formula & space group & system & functional & remark & result & lab value \\
\hline
SiSeS & P21 & - & r²SCAN+D3(BJ) & - & max. Γ phonon freq. (computed cell) 571.2 cm-1; enthalpy of mixing ΔH_mix from the P21/c end members SiS2 and SiSe2 5.044 meV/atom & - \\
orthorhombic Mg2ZnO3 (magnesium zinc oxide) & #71 & - & HSE & - & theoretical energy band gap 4.73 eV & - \\
cubic NbRu2In intermetallic & #225 & - & GGA-PBEsol & doubtful & resistivity ρ at 300 K 27.6 uOhm cm & - \\
hexagonal LaPdAs (lanthanum palladium arsenide) & #194 & - & rev-vdW-DF2 & - & average volume per atom 22.7 Å3/atom & - \\
WTa3C4 & Amm2 & - & PET-OMAD-S (machine-learned potential) & - & E_f 0.08 eV/atom & - \\
tetragonal BeTe (beryllium telluride) & #136 & +2% uniaxial strain along [110], other dimensions held & r²SCAN+D4 & without LO-TO splitting & highest-frequency Γ mode without LO–TO splitting 501 cm-1 & BeTe (F-43m): highest zone-centre phonon = 461 cm⁻¹ (film, Raman scattering) \\
Zn5S3Te2 & Imm2 & - & Stillinger-Weber (force field) & - & shear modulus (VRH average) 34.79 GPa; Young's modulus E in the Hill approximation 92.90 GPa; Hill-averaged Poisson ratio 0.335; longitudinal sound velocity vl (polycrystalline) 5.393 km/s; speed of sound (shear waves, polycrystal) 2.685 km/s; Debye temperature derived from elastic moduli 313.9 K & - \\
BaAl2Se4 & I422 & - & GGA-PBEsol & without LO-TO splitting & highest-frequency Γ mode without LO–TO splitting 417 cm-1 & - \\
trigonal Sn2Pb5Si (tin lead silicide) & #156 & - & GGA-PBEsol & - & E_f 0.32 eV/atom & - \\
rhombohedral Ba3NiO4 (barium nickel oxide) & #167 & - & r²SCAN & - & theoretical energy band gap 1.14 eV & - \\
tetragonal ordered Hf0.5Zr0.5Au & #99 & - & HSE & - & average volume per atom 19.6 Å3/atom & - \\
monoclinic ordered Zr0.5Ti0.5Ta5 & #12 & - & SevenNet-l3i5 (machine-learned potential) & - & bulk modulus B 173 GPa & - \\
trigonal ZrMn2O6 (zirconium manganese oxide) & #162 & - & SevenNet-0 (machine-learned potential) & not the ground state & shear modulus (VRH average) 81.10 GPa; Young's modulus E in the Hill approximation 217.5 GPa; elastic constant C11 345.0 GPa; elastic constant C12 174.8 GPa; elastic constant C13 184.9 GPa; elastic constant C33 278.3 GPa & - \\
RuSn2 & I4/mcm & -1% biaxial strain in the (110) plane & WC & - & theoretical energy band gap 0.00 eV & - \\
L10 MnNi & P4/mmm & - & LDA & without LO-TO splitting & highest-frequency Γ mode without LO–TO splitting 265 cm-1 & - \\
ScSbS & P4/nmm & - & GGA-PBEsol & - & elastic constant C33 115.5 GPa; elastic constant C44 26.54 GPa; directionally averaged bare plasma frequency 5.474 eV; ab-plane unscreened plasma frequency 6.641 eV; unscreened plasma frequency along c 1.299 eV; product of resistivity and electron mean free path, averaged over directions 14.16 10⁻¹⁶ Ω m² & - \\